DFT results

When ordered AlP0.4As0.6 (No. 44) is calculated with r2SCAN meta-GGA, the hole mass (harmonic mean over directions) is 0.408 m_e.

When BaNiO3 (P63mc) (+0.75% biaxial strain in the (0001) plane) is calculated with BEEF-vdW, the volume is 14.1 Å³ per atom. Experimentally, unstrained BaNiO3 (P63mc) has a volume of 13.20 Å³/atom (diffraction).

When LuCoAl2 (No. 63) is calculated with DFT (PBEsol), the lowest optical phonon at the zone centre (negative if imaginary) is 94.17 cm⁻¹.

We ran SOGGA on eta-AuSn4 (No. 68) and found that its density of states within about 0.2 eV of the Fermi level is 0.448 states/eV per atom.